Computed values

FeZnTe2 (11-20) (#164) (slab thickness = 10.4 Å) was studied in PBE (remark: doubtful), where its work function equals 4.39 eV.

Within PET-OMAD-S (machine-learned potential), NaScSTe (R3m) is found to have a shear modulus (Hill average) of 26.47 GPa, a Young's modulus (Hill average) of 65.90 GPa, an elastic constant C11 of 89.50 GPa, an elastic constant C12 of 21.85 GPa, an elastic constant C13 of 24.41 GPa and an elastic constant C33 of 69.00 GPa.

ordered Sn0.375Si0.125Ge0.5 (#146) was studied in LDA (remark: doubtful: it includes the strain energy of another functional's geometry), where its formation energy equals 0.16 eV per atom.

Li6SbBi (R-3m) (under -0.5% of biaxial strain in the (0001) plane ({111} on the underlying cubic axes)) was studied in PBEsol, where its calculated widest gap near the Fermi level equals 0.510 eV and its calculated gap between filled and empty levels equals 0.510 eV.

Within MACE-MPA-0 (machine-learned potential), NiPtV (100) (#44) (slab thickness = 4.0 Å) is found to have a surface energy of 2.20 J/m².

Within PBE+D3(BJ), a nanosheet of 1T-hafnium disulfide (2-layer slab) is found to have an electron effective mass of 0.43 electron masses.

α-calcium fluoride (111) (slab thickness = 12.5 Å) was studied in PBE (remark: doubtful: it includes the strain energy of another functional's geometry), where its surface energy equals 0.32 J/m². Experiment gives the (111) surface of CaF2 (Fm-3m) a surface energy of 0.45 J/m² ((111) face, 298 K).

Al8As3PSb4 (#119) was studied in HSE06 (remark: doubtful: it includes the strain energy of another functional's geometry), where its energy of mixing from Al2AsSb and Al2PSb in the P-4m2 structure equals 1.375 meV/atom.

Within PBE, AlGa2In2As5 (11-20) (#160) (slab thickness = 6.3 Å) is found to have a mean distance to the nearest neighbour of 2.531 Å, a distance between the film's outermost nuclei of 4.957 Å and a shortest distance between two atoms of 2.452 Å.

Within PBE, the (11-20) surface of Li5Al4 (P-3m1) (6.7 Å film) is found to have a mean distance to the nearest neighbour of 2.706 Å, a distance between the film's outermost nuclei of 4.896 Å and a shortest distance between two atoms of 2.663 Å.

Within r²SCAN+rVV10, Zr2HfN3 (10-10) (#164) (slab thickness = 5.5 Å) (remark: doubtful: it includes the strain energy of another functional's geometry) is found to have a surface energy of 2.94 J/m².

Within r2SCAN, L12 Pd3La (#221) (remark: doubtful) is found to have a density of states within about 0.4 eV of the Fermi level of 0.211 states/eV per atom.

Within HSE03, a neutral Ga-on-As antisite (site 1 of 6) in GaAl5As6 (P3m1) (48-atom cell) (remark: doubtful) is found to have a net spin moment of the cell of 0.500 μB and a largest spin moment on one atom of 0.102 μB.

Within PET-MAD-S 1.6+D3(BJ) (machine-learned potential), BiSb3Se3Te3 (#6) is found to have a bulk modulus of 30 GPa.

Mo on the Zr site in cubic Laves phase V2Zr (substitution level 1/8) was studied in PBEsol (remark: doubtful), where its density of states within about 0.4 eV of the Fermi level equals 1.536 states/eV per atom.

InSc2YN4 (#139) was studied in HSEsol, where its calculated band gap equals 1.57 eV.

The (010) surface of HfNbC2 (Pmmn) (9.1 Å film) was studied in PBE, where its density of states within about 0.2 eV of the Fermi level equals 0.231 states/eV per atom.

Within PET-OMAD-S (machine-learned potential), PtSn4 (Ccce) is found to have a volume of 23.4 Å³ per atom. Experiment gives it a volume of 23.39 Å³/atom (diffraction).

Cu substituting for Li in NaLiHg (P-6m2) (1 in 12) was studied in PBE (remark: doubtful), where its substitution energy equals 0.59 eV.

Ni3Pd2 (100) (#12) (slab thickness = 11.2 Å) was studied in PBE, where its density of states within about 0.2 eV of the Fermi level equals 1.629 states/eV per atom, its spin polarisation near the Fermi level equals -79.37 % and its largest spin moment on one atom equals 0.862 μB.

Within r2SCAN, a neutral Al vacancy in Ti2AlN3 (P-1) (36-atom cell) is found to have a mean outward shift of the defect site's first shell of neighbours of 0.149 Å and a largest shift of a host atom of 0.173 Å.

Within PW91+SOC, zinc-blende Si0.5Ge0.5 (110) (#216) (slab thickness 11.8 Å, H-passivated) is found to have an ionization energy of 4.51 eV.

LaYB4C4 (P4/m) was studied in PBEsol, where its bulk modulus equals 178 GPa.

Within PBEsol, CuAl (110) (#123) (slab thickness = 6.0 Å) is found to have a density of states within about 0.2 eV of the Fermi level of 0.364 states/eV per atom.

Sn on the Sb site (site 3 of 4) in Al3AsSb2 (#156) (substitution level 1/12) was studied in PET-OMat-S+D3(BJ) (machine-learned potential), where its substitution energy equals 0.94 eV.

Within r2SCAN, ordered In0.5Al0.5Sb (11-20) (#156) (slab thickness = 8.9 Å) is found to have a surface energy of 0.45 J/m².

Bi on the Sn site in SnGaSrH (#156) (substitution level 1/9) was studied in HSE06 (remark: doubtful), where its net spin moment of the cell equals 1 μB.

Cu on the Cd site in cadmium aluminate (#141) (substitution level 1/4) was studied in r2SCAN (remark: doubtful: it includes the strain energy of another functional's geometry), where its substitution energy equals 1.37 eV.

MgCd2Se3 (100) (#119) (slab thickness = 10.7 Å) was studied in PBEsol, where its mean distance to the nearest neighbour equals 2.574 Å, its distance between the film's outermost nuclei equals 8.973 Å and its shortest distance between two atoms equals 2.509 Å.

NiPtGeSi (010) (#11) (slab thickness = 7.1 Å) was studied in PBEsol, where its density of states within about 0.2 eV of the Fermi level equals 0.516 states/eV per atom.

Vanadium on the Cr site in CrNaSe2 (#166) (substitution level 1/7) was studied in TPSS (remark: doubtful: it includes the strain energy of another functional's geometry), where its substitution energy equals -0.15 eV.

chalcopyrite magnesium silicon nitride (110) (slab thickness = 6.5 Å) was studied in HSE06@PBE, where its calculated smallest direct gap equals 3.982 eV. When MgSiN2 (Pna21) is measured, the smallest direct gap is 6.35 eV (film, optical transmittance).